{"formula": "Li2CuTaSe2S2", "sg": "No. 42", "xc": "evGW@r2SCAN", "calculated energy band gap [eV]": 2.29}
{"formula": "NbWCu2Rh2", "sg": "Imm2", "xc": "HSE06", "remark": "doubtful: it includes the strain energy of another functional's geometry", "formation energy per atom [eV per atom]": 0.09}
{"formula": "AuPd2CoSn2", "sg": "P3m1", "xc": "PET-OMat-S (machine-learned potential)", "remark": "without LO-TO splitting", "maximum zone-center phonon frequency (no LO-TO splitting) [cm⁻¹]": 188}
{"formula": "Ga4NPAs2", "sg": "Pmm2", "xc": "GFN1-xTB (tight binding)", "cell volume per atom [Å³/atom]": 20.5}
{"formula": "Fr3CuAg2Bi2", "sg": "No. 2", "case": "ordering with P-1 symmetry, 67% of pairs unlike", "xc": "HSE12", "calculated energy band gap [eV]": 1.63}
{"formula": "In4NAs3", "sg": "No. 25", "case": "ε_biax = +1.5% in the (001) plane", "xc": "r2SCAN", "a [Å]": 4.176, "cell parameter along the b axis [Å]": 8.452, "unit-cell edge length c [Å]": 5.652, "density ρ [g/cm3]": 5.810, "average nearest-neighbor distance ⟨d_NN⟩ [Å]": 2.422, "minimum first-shell distance around In [Å]": 2.203}
{"formula": "YbGa2Al2", "sg": "I4/mmm", "xc": "SevenNet-l3i5 (machine-learned potential)", "formation energy per atom [eV per atom]": -0.39}
{"formula": "TiAl3", "sg": "No. 225", "xc": "RPA@PBEsol", "remark": "doubtful: it includes the strain energy of another functional's geometry", "formation energy per atom [eV per atom]": 0.05, "expt.": "TiAl3 (I4/mmm): formation enthalpy = -148 kJ/mol (at 298 K, by direct reaction calorimetry)"}
{"formula": "TaWMo4CuIr", "sg": "No. 25", "case": "ε_biax = +3% in the (010) plane", "xc": "HSE06", "strain energy E_s [meV/atom]": 42.36, "average in-plane stress (σ_xx + σ_yy)/2 (tensile > 0) [GPa]": 13.62}
{"formula": "ScPt2Cd", "sg": "No. 123", "case": "20 GPa", "xc": "PBEsol", "DOS within ~0.2 eV of E_F [states/eV per atom]": 0.250, "mean magnitude of the group velocity on the Fermi surface [10⁵ m/s]": 8.174}
{"formula": "CuBC4N4", "sg": "No. 215", "case": "ε_biax = +2% in the (110) plane", "xc": "PET-OMat-S (machine-learned potential)", "strain energy E_s [meV/atom]": 1.960, "average in-plane stress (σ_xx + σ_yy)/2 (tensile > 0) [GPa]": 1.151}
{"formula": "C6H5BrN2", "sg": "No. 2", "xc": "rVV10", "cell volume per atom [Å³/atom]": 12.1}
{"formula": "Sc3CoCu2", "sg": "P4/mmm", "xc": "WC", "magnetic moment per atom [μB/atom]": 0.04}
{"formula": "MnAl", "sg": "Pm-3m", "case": "+2.4% biaxial strain in the (001) plane, other dimensions held", "xc": "LDA (VWN)", "magnetic moment per atom [μB/atom]": 0.93}
{"formula": "ordered Sc2Te0.25S0.75", "sg": "No. 107", "xc": "MACE-MPA-0 (machine-learned potential)", "cell volume per atom [Å³/atom]": 21.7}
{"formula": "Ag2NiAu", "sg": "No. 123", "xc": "PBEsol", "remark": "doubtful: the average over energy may be far from the value at the Fermi level itself, and can even change the other way", "DOS within ~0.2 eV of E_F [states/eV per atom]": 0.637}